r2SCAN+rVV10 predicts that ThAs3N (space group P21/m) has an average volume per atom of 22.1 Å³/atom. rev-vdW-DF2 predicts that Bi2 S2 Te1 (space group Pnma) has an average volume per atom of 28.3 Å³/atom. r²SCAN predicts that Cu4 Ge2 Pt1 Rh4 Zn7 (space group P4/mmm) has an average volume per atom of 13.2 Å³/atom. HSE06 gives Br2 P2 S3 Se1 Zn8 (space group P1) an average volume per atom of 22.2 Å³/atom. r²SCAN gives B5 Hf3 Rh1 (space group Cmcm) an average volume per atom of 11.0 Å³/atom. GGA-PBEsol predicts that SrCa2SiO5 (space group I4/mcm) has an average volume per atom of 12.5 Å³/atom. r²SCAN gives Al1 B16 V15 (space group Pmm2) an average volume per atom of 9.0 Å³/atom. r2SCAN+rVV10 gives In1 Nb1 O3 (space group R3m) an average volume per atom of 13.5 Å³/atom. r²SCAN predicts that Mo1 Pt3 (space group C2/m) has an average volume per atom of 15.2 Å³/atom. r²SCAN predicts that Li3 Pa1 S4 (space group P2/c) has an average volume per atom of 19.4 Å³/atom. r²SCAN gives Al1 Ga1 Ta1 Zn1 (space group Pmmm) an average volume per atom of 15.2 Å³/atom. vdW-DF3-opt2 predicts that I1 La1 P1 (space group C2/m) has an average volume per atom of 33.2 Å³/atom. r2SCAN+rVV10 gives orthorhombic yttrium fluoride an average volume per atom of 11.8 Å³/atom. Measurements on it find a volume of 11.96 Å³/atom (diffraction). r²SCAN predicts that hcp magnesium has an average volume per atom of 22.6 Å³/atom. As measured, it has a volume of 23.79 Å³/atom (diffraction). r²SCAN predicts that TaMoCN (space group Pmm2) has an average volume per atom of 10.6 Å³/atom. r²SCAN predicts that Bi1 Rh4 Te7 (space group R3) has an average volume per atom of 23.0 Å³/atom.